Calculated properties

| crystal | space group | case | theory | remark | result | expt. |
|---|---|---|---|---|---|---|
| NiAgCu2 | I-4m2 | - | DFT (PBEsol) | - | bulk modulus B 166 GPa | - |
| VRu$_2$ | Immm | - | r2SCAN meta-GGA | without LO-TO splitting | top zone-centre optical mode 236 cm⁻¹ | - |
| InGaZnO$_4$ (IGZO) | R3m | +1.5% uniaxial strain along [1-100], other dimensions held | DFT-LDA | - | energy relative to the unstrained structure 2.090 meV per atom; tension-positive uniaxial stress 3.840 GPa | - |
| Ru3Zn | P-6m2 | -1% biaxial strain in the (10-10) plane | DFT (PBEsol) | - | density of states within about 0.2 eV of the Fermi energy 0.581 states/eV per atom; Fermi velocity averaged over the Fermi surface 5.002 10⁵ m/s; energy relative to the unstrained structure 4.522 meV per atom; average in-plane stress (tensile positive) -5.650 GPa | - |
| α-NaFeO2-type SrHfN$_2$ | - | +2% biaxial strain in the (0001) plane | r2SCAN meta-GGA | - | lattice parameter a 3.403 Å; c 17.57 Å; D$_{calc}$ 8.319 g/cc; average distance from each atom to its closest neighbor 2.369 Å; smallest first-neighbour distance of strontium 2.650 Å; distance from strontium to the furthest atom in its first coordination sphere 2.650 Å | unstrained SrHfN2 (R-3m): a = 3.345, c = 17.678 Å (powder X-ray diffraction) |
| RbReCl$_6$ | R$\bar{3}$ | -0.5% biaxial strain in the (10-10) plane | DFT (PBEsol) | - | mean atomic volume 26 Å³/atom | - |
| MgCdHg3S5 | R3m | -3% biaxial strain in the (10-10) plane | PET-MAD-S 1.6 (machine-learned potential) | - | mean atomic volume 25 Å³/atom | - |
| NaLi$_2$AcP$_2$ | P$\bar{3}$m1 | -4.5% biaxial strain in the (0001) plane | DFT (PBEsol) | doubtful | static k value 26 | - |
| Ca$_2$LaTaO$_6$ | C2/m | - | MACE-MPA-0 (machine-learned potential) | - | Voigt–Reuss–Hill shear modulus 50.47 GPa; VRH-averaged elastic modulus E 133.7 GPa; ν$_{VRH}$ 0.325; polycrystalline longitudinal sound velocity 5.879 km/s; polycrystalline transverse sound velocity 2.995 km/s; Debye temperature Θ$_D$ from the average sound velocity 408.4 K | - |
| Ca$_6$SnS$_8$ | Fm$\bar{3}$m | - | PET-OMat-S (machine-learned potential) | - | lowest zone-center optical phonon frequency (negative if imaginary) 94.32 cm⁻¹ | - |
| TiMo$_4$ | R$\bar{3}$m | - | DFT (PBEsol) | without LO-TO splitting | top zone-centre optical mode 284 cm⁻¹ | - |
| VCo$_2$ | Immm | on the lattice of WCo2 | PBEsol+DMFT | - | computed band gap 0.0 eV | - |
| Ba$_2$Nb$_2$Se$_2$OF$_2$ | I4/mmm | - | MACE-MPA-0 (machine-learned potential) | - | mean atomic volume 20 Å³/atom | - |
| Nb$_3$V$_2$Cr | Cmmm | +1.2% biaxial strain in the (001) plane | HSE06 hybrid DFT | - | lowest zone-center optical phonon frequency (negative if imaginary) 111.4 cm⁻¹ | - |
| IrRh$_7$ | Fm$\bar{3}$m | - | DFT (PBEsol) | - | mean atomic volume 14 Å³/atom | - |
| SrIn2P2 | R-3m | - | HSE06 hybrid DFT | - | computed lowest direct bandgap 0.852 eV | - |
| TiNi$_2$Si$_2$ | I4/mmm | - | OFR2 | - | mean atomic volume 13 Å³/atom | - |
| Cu3Au-type HfIr$_3$ | - | - | MACE-MPA-0 (machine-learned potential) | - | lowest zone-center optical phonon frequency (negative if imaginary) 102.6 cm⁻¹ | - |
| V$_6$Pd$_2$CuAu | Amm2 | -2% uniaxial strain along [001] | HSE06 hybrid DFT | - | computed band gap 0.0 eV | - |
| cubic barium titanium oxide | - | - | HSE06 hybrid DFT | - | mean atomic volume 13 Å³/atom | volume = 13.14 Å³/atom (298 K, diffraction) |
| PbTi$_2$SnO$_6$ | Amm2 | +1.2% biaxial strain in the (001) plane | DFT (PBEsol) | without LO-TO splitting | top zone-centre optical mode 814 cm⁻¹ | - |
| Cs$_2$Na$_3$LiF$_6$ | C2 | - | RPA@r²SCAN | - | formation energy from the elements -2.9 eV atom⁻¹ | - |
| MoSbAs | C2/m | - | PET-MAD-S 1.6 (machine-learned potential) | - | bulk modulus B 105 GPa | - |
| Cu$_2$SiS$_2$Te | Imm2 | at 12 GPa | DFT (PBEsol) | doubtful | static k value 12 | - |